Computed values

MACE-MPA-0 (machine-learned potential) predicts that the (010) surface of Pd2NiTe2 (space group Ibam) (16.9 Å film) has a surface energy σ of 0.2 J m⁻².
PET-OMAD-S (machine-learned potential) gives Sr₄Mg₄GaSiSn₂ (space group Pm) a formation energy of -0.5 eV/atom.
PET-OMat-S (machine-learned potential) predicts that the (100) surface of In5P4As (space group I-4) (14.0 Å film) has a surface energy σ of 0.7 J m⁻².
HSE06 gives a neutral hafnium antisite on the titanium site in Ti₂Hf₃Sb₃ (space group P6₃/mcm) (32-atom cell, from the pure elements) (remark: doubtful: it includes the strain energy of another functional's geometry) a formation energy E_f of 0.3 eV.
BEEF-vdW gives Co₃Fe₃Mn₂Hf₄ (space group P-1) a calculated band gap of 0.0 eV.
HLE17 predicts that a neutral strontium vacancy defect in CuSrF₄ (space group I4/mcm) (24-atom cell) has a M_tot per cell of 2 μ_B and a maximum site-projected spin moment of 0.447 μ_B.
r²SCAN+D3(BJ) predicts that Ge substituting for Sb (site 1 of 4) in Al7P2AsSb4 (space group R3m) (1 in 16) (remark: doubtful: it includes the strain energy of another functional's geometry) has a substitutional energy of 0.7 eV.
HSE06 gives the (010) Bi₅Sb₇ surface (space group Cm) (6.6 Å film) (remark: doubtful: it includes the strain energy of another functional's geometry) a surface energy σ of 0.5 J m⁻².
HSE06 predicts that an antimony atom occupying a silicon lattice site (site 1 of 4) in SiO₂ (space group P1) (1 in 16) (remark: doubtful: it includes the strain energy of another functional's geometry) has a substitutional energy of 6.7 eV.
GGA-PBEsol predicts that the (10-10) Al₂Sc surface (space group P6₃/mmc) (13.8 Å film) has a surface energy σ of 1.5 J m⁻².
GGA-PBEsol predicts that a neutral indium vacancy defect (next to 6 Ca and 3 Zn) in InZnCa (space group P31m) (27-atom cell, from the pure elements) has a formation energy E_f of 0.8 eV.
r²SCAN+rVV10 predicts that Sn substituting for In (site 3 of 6) in In6AlAs4Sb3 (space group Cm) (1 in 18) has a calculated HOMO-LUMO energy gap ΔEHL of 0.000 eV.
HSEsol predicts that the (10-10) surface of La3Rh2CuIn3 (space group P-62m) (6.5 Å film) has a calculated band gap of 0.0 eV.
Measurements on RbLiO (Pnma) find a = 6.568, b = 3.518, c = 8.888 Å (diffraction, on the paper's own axes). GGA-PBEsol predicts that RbLiO (space group Pnma) has an a of 6.470 Å, a lattice constant b of 3.491 Å, a unit-cell edge length c of 8.839 Å, a ρ_calc of 3.607 g/cm3, an average nearest-neighbor distance ⟨dNN⟩ of 2.201 Å and a closest atom–atom distance of 1.877 Å.
PET-OMat-S (machine-learned potential) predicts that the (10-10) Bi₂PtSr₆ surface (space group P-62m) (22.9 Å film) has a surface energy σ of 0.3 J m⁻².
HISS predicts that the (010) Cu₅Ag surface (space group Amm2) (7.9 Å film) has an average DOS within approximately ±0.2 eV of the Fermi level of 0.238 states/eV per atom.
LDA gives CsBiN (space group C2/m) an average DOS within approximately ±0.4 eV of the Fermi level of 0.644 states/eV per atom.
HSE06 predicts that Se substituting for Nb in ilmenite-type LiNbO3 (space group R-3) (1 in 8) has an a of 5.186 Å, a unit-cell edge length c of 14.39 Å, a mean dopant–neighbour distance over the 6 closest atoms of 1.999 Å and a per-atom volume change ΔV/V0 of 0.207 %.
GGA-PBEsol gives a rubidium atom occupying a barium lattice site (5-fold site) in YBa₂O₃F (space group P4/nmm) (1 in 8) a substitutional energy of 4.1 eV.
vdW-DF2 gives an arsenic atom occupying a ruthenium lattice site in RuO₂ (space group P4₂/mnm) (1 in 8) (remark: doubtful: it includes the strain energy of another functional's geometry) a substitutional energy of 1.2 eV.
GGA-PBEsol predicts that a neutral In vacancy (11-fold site) in HfCoIn5 (space group P4/mmm) (28-atom cell) has an average DOS within approximately ±0.4 eV of the Fermi level of 0.455 states/eV per atom.
HSE06 gives a neutral gold antisite on the scandium site (next to 4 Au, 4 Pt and 6 Sc) in Au₃PtSc₄ (space group Pmmm) (32-atom cell) an average DOS within approximately ±0.4 eV of the Fermi level of 0.473 states/eV per atom.
GGA-PBEsol predicts that CuLi₄NBr₂ (space group Immm) has a volume of 17 A^3/atom.
PET-OMAD-S (machine-learned potential) predicts that Ag₂Sr₂TeSBr₂ (space group Imma) has a Γ-point frequency of the computational cell's topmost phonon branch of 208.0 cm⁻¹.
WC predicts that a tellurium atom occupying a bromine lattice site (next to 2 Na and 4 Tl) in Tl₃NaBr₄ (space group Cmmm) (25% Te) (remark: doubtful) has a M_tot per cell of 0.324 μ_B and a maximum site-projected spin moment of 0.084 μ_B.
LDA predicts that the (11-20) ZnCd₄SeTe₄ surface (space group R3m) (8.9 Å film) (remark: doubtful: it includes the strain energy of another functional's geometry) has a surface energy σ of 0.4 J m⁻².
In experiments on bulk BiSbSe2Te (alloy, R-3m), the band gap is 0.16 eV (300 K, onset of infrared transmittance). PBEsol+D3 gives a 2D form of BiSbSe₂Te (space group R3m) (2 layers) a calculated smallest direct gap of 0.627 eV.
HSE06 predicts that CuHf₄Si (space group P4/mcc) has an average DOS within approximately ±0.4 eV of the Fermi level of 0.764 states/eV per atom.
HSE06 predicts that Ru₄VTa₂Sc (space group P4/mmm) has a calculated band gap of 0.0 eV.
In experiments on undoped AlN (zinc blende, F-43m), the band gap is 5.34 eV (indirect). SCAN0 predicts that Li substituting for Al in AlN (space group F-43m) (1 in 27) has a calculated max. energy gap near EF of 3.162 eV, a calculated HOMO-LUMO energy gap ΔEHL of 0.000 eV, a M_tot per cell of 2 μ_B and a maximum site-projected spin moment of 0.328 μ_B.
HISS gives the (001) Bi₂O₂S surface (space group Pnnm) (9.5 Å film) a calculated band gap of 1.6 eV.
GGA-PBEsol gives Pt substituting for Au in AuPO4 (space group C2/c) (1 in 6) a M_tot per cell of 1 μ_B and a maximum site-projected spin moment of 0.440 μ_B.